Within r2SCAN, the zinc-blende PoZn(1 1 0) surface (thickness t = 11.1 Å) is found to have a calculated band gap of 1.1 eV.
rhombohedral BiO$_{6}$SbSr$_{2}$ (R3) was studied in HSE06 (remark: doubtful), where its hole mass (harmonic mean over directions) equals 5.976 m_e.
tetragonal strontium calcium molybdenum oxide SrCaMo$_{2}$O$_{8}$ (I$\bar{4}$) was studied in PBEsol, where its static dielectric constant equals 11.
the orthorhombic aluminum vanadium oxide AlVO$_{4}$(1 1 0) surface (Cmcm) (thickness t = 4.5 Å) was studied in r2SCAN, where its electron affinity equals 6.3 eV.
The (110) surface of Ca2CdSb2 (Pnma) (7.7 Å film) was studied in PBEsol, where its electron affinity equals 3.5 eV.
the monoclinic scandium gallium nitride Sc$_{5}$GaN$_{6}$(0 1 0) surface (C2/m) (thickness t = 4.7 Å) was studied in r2SCAN, where its surface energy equals 3.2 J/m².
the tetragonal palladium zinc silicide Pd$_{6}$ZnSi(1 0 0) surface (I4/mmm) (thickness t = 4.0 Å) was studied in HSE03, where its work function equals 4.9 eV.
Within PET-MAD-S 1.6 (machine-learned potential), tetragonal lanthanum nickel oxide La$_{2}$Ni$_{2}$O$_{5}$ (P4$_{2}$/m) is found to have a shear modulus (Hill average) of 55.83 GPa, a Young's modulus (Hill average) of 147.1 GPa, an elastic constant C11 of 196.7 GPa, an elastic constant C12 of 100.1 GPa, an elastic constant C13 of 84.34 GPa and an elastic constant C33 of 289.5 GPa.
Within HSE06, tetragonal magnesium aluminum selenide MgAl$_{2}$Se$_{4}$ (I$\bar{4}$) is found to have a calculated widest gap near the Fermi level of 3.724 eV and a calculated gap between filled and empty levels of 3.724 eV.
Within r2SCAN, a neutral Au vacancy (5-fold site) in tetragonal intermetallic Ba$_{2}$PdAu$_{3}$Zn$_{4}$ (P$\bar{4}$m2) (30-atom supercell) is found to have a density of states within about 0.4 eV of the Fermi level of 0.422 states/eV per atom.
Within TM, the (110) surface of AcOH (F-43m) (8.3 Å film) is found to have a surface energy of 0.8 J/m².
B2 RuV (Pm$\bar{3}$m) was studied in r2SCAN+SOC, where its volume equals 13 Å³ per atom. In experiments on it, the volume is 13.37 Å³/atom (diffraction).
Within PBEsol, a Se-on-O substitution in zircon-type O$_{4}$ScV (I4$_{1}$/amd) (1 of 24 replaced) is found to have a substitution energy of 4.7 eV.
Within r2SCAN, ZrRhAl2 (P4/mmm) is found to have a density of states within about 0.4 eV of the Fermi level of 0.536 states/eV per atom.
A neutral K vacancy in KNa2PO3S (Cm) (32-atom cell) was studied in r2SCAN+rVV10, where its net spin moment of the cell equals 1 μB and its largest spin moment on one atom equals 0.141 μB.
Within PBEsol, cinnabar CdTe (P3121) is found to have a lattice constant a of 4.519 Å and a lattice constant c of 10.28 Å.
Within PBEsol, an Ag-on-Ti substitution in antiferrodistortive O$_{3}$SrTi (1 of 8 replaced) is found to have a substitution energy of 11.0 eV.
An In-on-B substitution in zinc-blende BN (1 of 27 replaced) was studied in r2SCAN, where its substitution energy equals 10.3 eV.
Within r2SCAN+SOC, the orthorhombic C$_{2}$Ge$_{3}$(1 1 0) surface (Imm2) (thickness t = 8.1 Å) is found to have a calculated smallest direct gap of 0.418 eV.
Within PBEsol, Mn3Co2Te6 (R-3) is found to have a volume of 20 Å³ per atom.
A neutral Mo vacancy (next to 12 Fe and 4 Mo) in trigonal intermetallic Mo$_{3}$RuFe$_{8}$ (P3m1) (36-atom supercell) was studied in PBEsol, where its density of states within about 0.4 eV of the Fermi level equals 1.225 states/eV per atom, its spin polarisation near the Fermi level equals 8.31 %, its net spin moment of the cell equals 21.93 μB and its largest spin moment on one atom equals 1.245 μB.
the hexagonal copper hydride CuH(11$\bar{2}$0) surface (P6$_{3}$mc) (thickness t = 7.1 Å) was studied in PBEsol, where its distance between the film's outermost nuclei equals 6.013 Å and its shortest distance between two atoms equals 1.661 Å.
A Zr-on-Ba substitution (4-fold site) in palmierite-type Ba$_{3}$Nb$_{2}$O$_{8}$ (R$\bar{3}$m) (1 of 6 replaced) was studied in LDA (remark: doubtful: it includes the strain energy of another functional's geometry), where its substitution energy equals 3.7 eV.
An atomically thin sheet of monoclinic tin platinum sulfide Sn$_{2}$PtS$_{6}$ (C2/m) (1L) was studied in r2SCAN+D3(BJ), where its electron affinity equals 4.9 eV.